First-principles data

[HSE06@PBE] Hf1 Se2, nanosheet, uniaxial strain of +1.6% in the sheet plane, transverse to the shortest primitive vector: electron affinity = 4.6 eV
[DFT (r2SCAN)] HgZn3S2Se2 (Cm), -1.5% uniaxial strain along [100]: calculated band gap E_g = 1.0 eV
[PET-OMat-S (machine-learned potential)] Co1 Ir1 Mn2 (C2/m), (001) biaxial strain, ε = +1% (remark: not the ground state): atomic volume = 12 A^3/atom
[DFT (PBEsol)] CdSb (P4/mmm): D(E) averaged from about 0.2 eV below to about 0.2 eV above E_F = 0.466 states/eV per atom
[DFT (PBEsol)] rutile GeO2 (P42/mnm), at 5 GPa: relative volume variation = -2.068 %
[WC] Au2 Pb1 (Fd-3m), (110) biaxial strain, ε = +2.4%: average in-plane stress (tensile positive) = 2.669 GPa
[DFT (PBE)] Ag3 In3 Mg2 (P-6m2), (0001) biaxial strain, ε = +2.4%: calculated band gap E_g = 0.0 eV
[MACE-MPA-0 (machine-learned potential)] Ag2 Au1 In1 (Fm-3m): C11 = 70.67 GPa, C12 = 85.93 GPa, C44 = 37.83 GPa
[DFT (PBEsol)] Ba2 Cu1 O6 Te1 (I4/mmm): E_f = -1.8 eV per atom
[DFT (PBEsol)] β-FeP4 (C2/c), -3% biaxial strain in the (001) plane: total energy per atom referenced to zero strain = 36.37 meV atom⁻¹, average in-plane stress (tensile positive) = -14.44 GPa
[DFT (PBEsol)] As1 Nb1 P1 Ta1 (Imm2), (001) biaxial strain, ε = +1%: D(E) averaged from about 0.2 eV below to about 0.2 eV above E_F = 0.172 states/eV per atom
[DFT (r2SCAN)] Ga1 Se1, nanosheet: average in-plane Young's modulus of the sheet = 77.51 N/m
[DFT (PBE)] Co1 Ir1 Si2 (P21), uniaxial strain ∥ [001]: +2.4%: total energy per atom referenced to zero strain = 2.830 meV atom⁻¹, uniaxial stress (tension positive) = 3.013 GPa
[DFT (LDA)] CrGeTe3, sheet, -1.2% biaxial strain in its plane: ionization potential (IP) = 4.9 eV
[PW91] trigonal Se (P3121): atomic volume = 29 A^3/atom [measured: volume 27.10 Å³/atom (diffraction)]
[WC] zinc-blende ZnS (F-43m), +2% biaxial strain in the (111) plane: total energy per atom referenced to zero strain = 7.346 meV atom⁻¹, average in-plane stress (tensile positive) = 2.835 GPa
[HSE06@PBE] MgZnSe2 (R-3m), +2% uniaxial strain along [0001]: calculated band gap E_g = 1.0 eV
[DFT (r2SCAN)] Ba2 Cl1 F3 (R3m) (remark: doubtful: it includes the strain energy of another functional's geometry): E_f = -3.8 eV per atom
[PBE+D3(BJ)] Al1 B3 N4 (Imm2), at 2 GPa: longest Al–neighbour distance in the first coordination sphere = 1.692 Å, relative volume variation = -5.488 %
[DFT (r2SCAN)] Ir3 Se1 Te5 (Cm): calculated band gap E_g = 0.0 eV
[DFT (PBEsol)] Hf2 Mg1 O5 (Cmcm), +1% (010) biaxial strain, out-of-plane dimension fixed (remark: doubtful): average electron effective mass = 0.47 m0
[SCAN] delta3-MoN: calculated band gap E_g = 0.0 eV [measured: band gap 0 eV (hexagonal, ordered, a metal, no gap)]
[WC] Cr1 Hg2 O4 (I4/mmm) (remark: doubtful: it includes the strain energy of another functional's geometry): E_f = -1.0 eV per atom
[LDA (VWN)] Ge1 Pt1 Ta1 (P4/nmm): D(E) averaged from about 0.2 eV below to about 0.2 eV above E_F = 0.675 states/eV per atom
[PET-OMat-S (machine-learned potential)] L12-ordered Fe3Pt: incompressibility = 133 GPa
[PBE+D3] alpha-SnCN2H5I3 (Amm2): E_f = -0.5 eV per atom
[DFT (LDA)] Al8Se5S3 (P3m1): orientationally averaged effective hole mass (harmonic average) = 0.443 m0
[DFT (r2SCAN)] C1 N2 Sn1 (R-3m): minimum optical phonon frequency ω_min at the Γ point (imaginary modes negative) = -77.60 cm⁻¹
[DFT (PBEsol)] C1 Ge3 Si3 Sn1 (Cm): minimum distance from Sn to its nearest neighbors = 2.251 Å, longest Sn–neighbour distance in the first coordination sphere = 2.251 Å
[PET-MAD-S 1.6 (machine-learned potential)] N4 Sn1 Zr2 (Imma): polycrystalline shear modulus in the Voigt-Reuss-Hill approximation = 88.68 GPa, Young's modulus (Voigt–Reuss–Hill average) = 233.2 GPa, Poisson's ratio (Voigt–Reuss–Hill average) = 0.315, longitudinal sound speed in the polycrystalline material = 7.217 km/s, S-wave velocity of the polycrystalline material = 3.750 km/s, Debye temperature (elastic) = 525.6 K
[AM05] GaAl6SbAs6 (Cm): atomic volume = 24 A^3/atom
[WC] Ag1 Al3 (C2/m), initially P-1: atomic volume = 16 A^3/atom